First-principles data

Task: estimate the r2SCAN result for a Se_O center (site 1 of 2) in B2Mn3O6 [Pnnm, orthorhombic] (1 of 24 replaced) (remark: not the ground state).
Answer: calculated widest gap near the Fermi level 1.762 eV and calculated gap between filled and empty levels 1.762 eV

Task: estimate the HSE06 result for a Hf_i^0 center in ordered Hf0.5Zr0.25Ti0.25O2 [P-42m, tetragonal] (cell size N_atoms = 24).
Answer: calculated widest gap near the Fermi level 3.112 eV and calculated gap between filled and empty levels 1.090 eV

Task: estimate the LDA result for In2Ga2Al3P7 [R3m].
Answer: calculated widest gap near the Fermi level 0.878 eV and calculated gap between filled and empty levels 0.878 eV

Q: What does RS-DDH give for a P_Te center in α-O2Te [P41212, tetragonal] (1 of 8 replaced)?
A: The calculated widest gap near the Fermi level is 2.333 eV, the net spin moment of the cell is 1 μB and the largest spin moment on one atom is 0.059 μB.
In experiments on undoped O2Te (α, P41212), the optical gap is 3.75 eV.

Task: estimate the DD-RSH-CAM result for Mn substituting for In (site 2 of 2) in In2Te5 [P1] (1 in 8).
Answer: calculated widest gap near the Fermi level 0.715 eV, calculated gap between filled and empty levels 0.316 eV, net spin moment of the cell 4 μB and largest spin moment on one atom 4.587 μB

Task: estimate the HSE06 result for a P_S center (site 1 of 2) in S2SeZn3 [P63mc, hexagonal] (1 of 16 replaced).
Answer: calculated widest gap near the Fermi level 2.585 eV and calculated gap between filled and empty levels 0.000 eV

Task: estimate the revPBE0 result for a F_i^0 center in AcF6Ga [R-3m, rhombohedral] (cell size N_atoms = 24).
Answer: calculated widest gap near the Fermi level 5.909 eV, calculated gap between filled and empty levels 3.078 eV, net spin moment of the cell 1 μB and largest spin moment on one atom 0.579 μB

Q: What does HSEsol give for Ag2SrTe2 [I4/mmm, tetragonal]?
A: The calculated widest gap near the Fermi level is 1.170 eV and the calculated gap between filled and empty levels is 1.170 eV.

Q: What does HSE06 give for an As_Te center in ordered KNaSe0.5Te0.5 [P4mm, tetragonal] (1 of 8 replaced) (remark: doubtful)?
A: The calculated widest gap near the Fermi level is 1.096 eV.

Q: What does r²SCAN+rVV10 give for a V_Al^0 center (site 6 of 6) in Al6As3PSb2 [P3m1, trigonal] (cell size N_atoms = 48)?
A: The calculated widest gap near the Fermi level is 0.286 eV and the calculated gap between filled and empty levels is 0.000 eV.

Q: What does r2SCAN give for an Au_Cu center in stannite CdCu2GeTe4 (1 of 8 replaced)?
A: The calculated widest gap near the Fermi level is 0.412 eV and the calculated gap between filled and empty levels is 0.064 eV.

Q: What does HISS give for chalcopyrite AgGaSe2 [I-42d, tetragonal]?
A: The calculated widest gap near the Fermi level is 1.925 eV and the calculated gap between filled and empty levels is 1.925 eV.
Experimentally, it has a band gap of 1.83 eV.

Q: What does HSE06 give for a W_Ba center in Ba2BiO6Ta [R-3, rhombohedral] (1 of 6 replaced)?
A: The calculated widest gap near the Fermi level is 1.724 eV, the calculated gap between filled and empty levels is 1.724 eV and the net spin moment of the cell is 2 μB.
Measurements on Ba2BiO6Ta (R-3) find a band gap of 3.2 eV (film, 40 nm, optical absorption).

Task: estimate the HSE03 result for O6Ta2V [P42/mnm, tetragonal] (remark: not the ground state).
Answer: calculated widest gap near the Fermi level 1.241 eV, calculated gap between filled and empty levels 1.241 eV and largest spin moment on one atom 2.334 μB

Q: What does N12-SX give for BiFe2NaO6 [R3, rhombohedral]?
A: The calculated widest gap near the Fermi level is 0.476 eV, the calculated gap between filled and empty levels is 0.476 eV and the largest spin moment on one atom is 3.928 μB.

Task: estimate the HISS result for a Se_S center in Cu2GeS2Te2Zn [C2, monoclinic] (1 of 8 replaced).
Answer: calculated widest gap near the Fermi level 1.337 eV and calculated gap between filled and empty levels 1.337 eV

Q: What does DD-r²SCANH give for a Sn_Ge center in rutile GeO2 [P42/mnm, tetragonal] (1 of 8 replaced)?
A: The calculated widest gap near the Fermi level is 4.846 eV and the calculated gap between filled and empty levels is 4.846 eV.
In the lab, undoped GeO2 (rutile, P42/mnm) shows a band gap of 4.68 eV (10 K, optical absorption).

Task: estimate the sX-LDA result for a neutral Te-on-Se antisite (next to 3 Cd and 1 Hg) in Cd2HgSe2Te [Cm] (36-atom cell).
Answer: calculated widest gap near the Fermi level 0.580 eV and calculated gap between filled and empty levels 0.580 eV

Q: What does AM05 give for KNaO4Zn3 [Cm, monoclinic]?
A: The calculated widest gap near the Fermi level is 1.255 eV and the calculated gap between filled and empty levels is 1.255 eV.

Q: What does GFN1-xTB (tight binding) give for a Ga_B center (site 3 of 3) in AlB6N7 [C2, monoclinic] (1 of 24 replaced)?
A: The calculated widest gap near the Fermi level is 4.698 eV and the calculated gap between filled and empty levels is 4.698 eV.

Task: estimate the rVV10 result for an In_Sn center (site 1 of 2) in CdO2Sn [P21/m, monoclinic] (1 of 8 replaced) (remark: doubtful).
Answer: calculated widest gap near the Fermi level 0.236 eV

Q: What does r²SCAN-L give for B substituting for Al in chalcopyrite CuAlS2 [I-42d] (12.5% B)?
A: The calculated widest gap near the Fermi level is 2.154 eV and the calculated gap between filled and empty levels is 2.154 eV.
Measurements on undoped CuAlS2 (chalcopyrite, I-42d) find a band gap of 3.49 eV.

Q: What does PBEsol+D3(BJ) give for a Ge_N center (5-fold site) in CsH6Li2N3 [Cmcm, orthorhombic] (1 of 12 replaced) (remark: doubtful)?
A: The calculated widest gap near the Fermi level is 0.878 eV.

Q: What does r²SCAN+rVV10 give for Na substituting for Zn in chalcopyrite ZnSnAs2 [I-42d] (1 in 8)?
A: The calculated widest gap near the Fermi level is 0.293 eV and the calculated gap between filled and empty levels is 0.000 eV.
In experiments on undoped ZnSnAs2 (I-42d), the band gap is 0.7 eV.

Task: estimate the r²SCANh result for a Pt_Ni center in GeNi2O4 [I41/amd, tetragonal] (1 of 8 replaced).
Answer: calculated widest gap near the Fermi level 1.635 eV, calculated gap between filled and empty levels 1.635 eV, net spin moment of the cell 14 μB and largest spin moment on one atom 1.714 μB

Q: What does HSE06 give for ordered Cd0.2Hg0.4Zn0.4Se [Cm, monoclinic]?
A: The calculated widest gap near the Fermi level is 0.786 eV and the calculated gap between filled and empty levels is 0.786 eV.

Task: estimate the HSE06 result for a Cd_Ag center in AgCuFe2O4 [P-6m2, hexagonal] (1 of 4 replaced).
Answer: calculated widest gap near the Fermi level 0.759 eV, calculated gap between filled and empty levels 0.000 eV, net spin moment of the cell 39 μB and largest spin moment on one atom 4.206 μB

Task: estimate the HISS result for a neutral P vacancy (site 1 of 4) in Ga4BNP4 [Cm] (30-atom cell).
Answer: calculated widest gap near the Fermi level 1.120 eV, calculated gap between filled and empty levels 1.120 eV, net spin moment of the cell 1 μB and largest spin moment on one atom 0.191 μB

Q: What does PBE0 give for Ca2Nb2O7 [Fd-3m, cubic]?
A: The calculated widest gap near the Fermi level is 3.672 eV and the calculated gap between filled and empty levels is 3.672 eV.
Experiment gives Ca2Nb2O7 (phase not stated) a band gap of 4.3 eV (powder).

Task: estimate the LDA result for a neutral Al vacancy (site 2 of 4) in Ga2Al4P3As3 [Pmm2] (24-atom cell).
Answer: calculated widest gap near the Fermi level 1.076 eV and calculated gap between filled and empty levels 0.000 eV

Q: What does HSE06 give for a S_Cl center in Br5ClRb2Zr [I4mm, tetragonal] (1 of 4 replaced) (remark: doubtful: the cell's symmetry or starting geometry may have kept it from a lower structure)?
A: The calculated widest gap near the Fermi level is 2.827 eV and the calculated gap between filled and empty levels is 0.000 eV.

Task: estimate the PBE0 result for a Ge_Sn^0 center (site 3 of 3) in ordered Sn0.5Ge0.5Te [C2, monoclinic] (cell size N_atoms = 36).
Answer: calculated widest gap near the Fermi level 1.305 eV and calculated gap between filled and empty levels 1.305 eV